Computed values

r²SCAN predicts that Ag3Mg2O2(AsO4) (Cm) has a rigidity modulus of 21 GPa and a tensile modulus of 57 GPa.

r2SCAN+rVV10 predicts that magnesium mercury telluride (Mg2HgTe3) (Pnnm) has an enthalpy of formation of -0.71 eV/atom.

r²SCAN predicts that Ti4C3Bi2 (P-3m1) has a mean atomic volume of 15.7 Å³ per atom.

r²SCAN gives intermetallic Sc5Ir4Ga (Cmmm) (face: (0 1 0)) a γ_(010) for the most stable termination of 1.38 J m⁻² and an electron work function ϕ of the (010) facet in its energetically favoured termination of 3.60 eV.

HSE predicts that Na7Ba4CaMg4SiO4(PO4)7 (P1) has a calculated band gap Eg of 6.79 eV.

r²SCAN gives SrSi2S5 (I-42d) a mean atomic volume of 23.8 Å³ per atom.

r²SCAN gives Nb2B3Sb (Cmmm) an enthalpy of formation of -0.59 eV/atom.

r²SCAN predicts that magnesium manganese gold telluride (MgMn3Au2Te12) (P2/m) (remark: the magnetic order is undecided) has a total magnetic moment per atom of 0.72 μB/atom.

HSE gives Ba3Cu2ScInO5Te2 (Cmce) a mean atomic volume of 18.9 Å³ per atom.

r²SCAN predicts that tantalum tungsten arsenide (Ta4W3As2) (I4/mmm) has a mean atomic volume of 17.1 Å³ per atom.

r²SCAN gives intermetallic NiRu4Al5 (P4/m) a degree of current spin polarization (negative when minority-spin dominated) of 0.00 %, a min. plasma freq. over all directions of 4.80 eV, a maximum plasma frequency over all directions of 5.69 eV, a bulk resistivity times mean free path, ρ0λ of 10.1 10⁻¹⁶ Ω m², a ρ0λ along the optimal transport axis of 7.2 10⁻¹⁶ Ω m² and a worst-axis ρλ product of 12.6 10⁻¹⁶ Ω m².

r²SCAN predicts that α-NaFeO2-type SrHfN2 has a mean atomic volume of 14.3 Å³ per atom.

HSE06+D3 gives Ba2AsF (I-42d) a mean atomic volume of 29.3 Å³ per atom.

DD-r2SCANH with spin-orbit coupling gives Hg3Zn3Se4S2 (I-42d) a calculated band gap Eg of 1.24 eV.

r2SCAN+rVV10 predicts that the (01-18) surface of Ca2MgCdAs2Te (R3m) has a surface formation energy of 0.76 J m⁻².

TASK predicts that Li3Ti3V5Co8Ge8 (R3m) has a calculated offset of the lowest direct gap above the band gap from the TASK meta-GGA of 0.00 eV.

r²SCAN gives HgIn2GeN4 (I-42m) a ρ of 7.99 g cm⁻³, an energy above the convex hull of competing phases of 181 meV atom⁻¹ and a cohesive energy of 3.46 eV/atom.

GGA-PBEsol predicts that Zr8C7Sb2 (P-3m1) has an enthalpy of formation of -0.86 eV/atom.

HSE gives MgIn2GeN4 (I-42m) a calculated band gap Eg of 1.94 eV.

r2SCAN+rVV10 predicts that PuO2(SO4) (plutonyl sulfate) (P-1) (remark: the magnetic order is undecided) has a total magnetic moment per atom of 0.25 μB/atom.

r2SCAN+rVV10 predicts that Cd3AsTe2 (Cmc21) has a rigidity modulus of 6 GPa and a tensile modulus of 16 GPa.

r²SCAN predicts that Ti7Mo2C6Sb2 (C2/m) has a rigidity modulus of 99 GPa and a tensile modulus of 247 GPa.

r2SCAN+rVV10 predicts that TlPSeS2 (Immm) has a mean atomic volume of 25.2 Å³ per atom.

r²SCAN predicts that fluorite cadmium(II) fluoride(1 1 1) surface has a ΔE_ads(CO) with the XC functional of this run of -0.29 eV and a CO bond distance in the adsorbed state of 1.123 Å.

r2SCAN+rVV10 predicts that the (310) surface of RbPaO3 (Pm-3m) has a surface formation energy of 1.21 J m⁻².

In the lab, Mg2GeO4 (Fd-3m) shows a volume of 10.01 Å³/atom (diffraction). r²SCAN gives Mg2GeO4 (P4122) a mean atomic volume of 10.3 Å³ per atom.

r²SCAN predicts that Sr2Ag(BO3)2 (C2/m) has a Wulff shape elongation of 1.19, a flatness of the equilibrium crystal habit of 1.43, a surface area fraction of the dominant form on the equilibrium crystal shape of 20 %, an average surface energy of the equilibrium crystal shape of 0.76 J m⁻², a nanoparticle formation energy (size 5 nm) of -2.418 eV/atom and a sphericity of the Wulff shape of 0.90.

r²SCAN predicts that MgZr8Al2Pb3SnN4 (Pmn21) has a ρ of 7.42 g cm⁻³, an energy above the convex hull of competing phases of 90 meV atom⁻¹, a cohesive energy of 5.47 eV/atom and a density of states at the Fermi energy of 0.38 per eV per atom.

r²SCAN predicts that niobium molybdenum cobalt silicide (NbMo3Co4Si4) (Cm) has a ρ of 8.27 g cm⁻³, an energy above the convex hull of competing phases of 20 meV atom⁻¹, a cohesive energy of 5.55 eV/atom and a density of states at the Fermi energy of 0.59 per eV per atom.

In the lab, MgSiO3 (enstatite, Pbca) shows a band gap of 8.8 eV (300 K, normal-incidence specular reflectance). HSE predicts that MgSiO3 (magnesium metasilicate) (P-1) has a calculated min. direct gap of 5.79 eV.

r²SCAN predicts that Ba4O3(O2) (R-3m) has a total magnetic moment per atom of 0.00 μB/atom.

r2SCAN+rVV10 gives LiSn2O3(OH)3 (Cm) a calculated band gap Eg of 3.58 eV.